Simulation summary

Within HISS, Fe$_4$Ni$_3$Mn (Pmmm, No. 47) (remark: doubtful: it relaxed to a cell whose proportions differ from the given one's by over 8%) is found to have a volume per atom of 12.7 Å³ per atom.

Within HSE06, Ca$_5$N$_2$SeS (Cm, No. 8) is found to have a volume per atom of 21.4 Å³ per atom.

TiTa2Se4 (C2/m) was studied in PET-OMat-S (machine-learned potential), where its min. optical phonon freq. at Γ (imag. as negative) equals 89.85 cm^-1.

As measured, unstrained CuInSe2 (I-42d) has a volume of 24.29 Å³/atom (diffraction). Within PBEsol, CuInSe2 (R-3m) (+3% biaxial strain in the (0001) plane) is found to have a volume per atom of 20.2 Å³ per atom.

Within PBEsol+D3, Li5AgSe4 (C2/m) is found to have a volume per atom of 21.3 Å³ per atom.

Within r2SCAN, YNiIn (C2/m) is found to have a formation enthalpy of -0.53 eV per atom.

V3B4 (Immm) (at 4 GPa) was studied in rSCAN, where its mean density of states in a window of roughly ±0.2 eV centred on E$_F$ equals 0.382 states/eV per atom.

HfFePd$_6$ (P4/mmm, No. 123) was studied in HSE06 (remark: not the ground state; doubtful: it includes the strain energy of another functional's geometry), where its formation enthalpy equals -0.71 eV per atom.

Within PBEsol, CrNi$_2$Al (P4$_2$/mmc, No. 131) is found to have a mean density of states in a window of roughly ±0.4 eV centred on E$_F$ of 0.937 states/eV per atom, a spin polarization near the Fermi level of 10.93 %, a maximum atom-resolved spin moment of 2.569 Bohr magnetons and an energy relative to the Fm$\bar{3}$m ordering of 43.33 meV/atom.

Within MS2, ZrPd$_2$Co (P4/mmm, No. 123) is found to have a total magnetic moment per atom of 0.21 μ_B/atom.

Cr$_2$Pt$_9$Cu (P4/mmm, No. 123) was studied in PBEsol, where its total magnetic moment per atom equals 0.39 μ_B/atom.

Within r2SCAN, La4As2SSe2 (C2/m) (+1% uniaxial strain along [010]) is found to have a volume per atom of 29.2 Å³ per atom.

Within PBEsol, CuAg3V4O12 (Immm) (+3% biaxial strain in the (001) plane) is found to have a length of lattice vector a of 7.559 angstrom, a lattice parameter b of 7.559 angstrom, a c-axis length of 7.216 angstrom, a ρ of 6.307 g/cc, a mean nearest-neighbour (NN) spacing of 1.987 angstrom and a shortest Cu–neighbor distance in the first coordination shell of 2.039 angstrom.

Measurements on unstrained MnGa4 (Im-3m) find a band gap of 0 eV (a metal, no gap). Within HSE06, MnGa4 (Im-3m) (+1% biaxial strain in the (110) plane) (remark: not the ground state) is found to have a theoretical E$_{gap}$ of 0.00 eV.

Measurements on Cr2O3 (R-3c) find an ordered moment of 2.76 μB (for Cr, extrapolated to 0 K). Within HISS, Cr$_2$O$_3$ (Immm, No. 71) (ferromagnetic alignment) is found to have a maximum atom-resolved spin moment of 2.454 Bohr magnetons.

InAu2Sb (P4/mmm) (+0.5% uniaxial strain along [100]) was studied in LDA, where its volume per atom equals 22.0 Å³ per atom.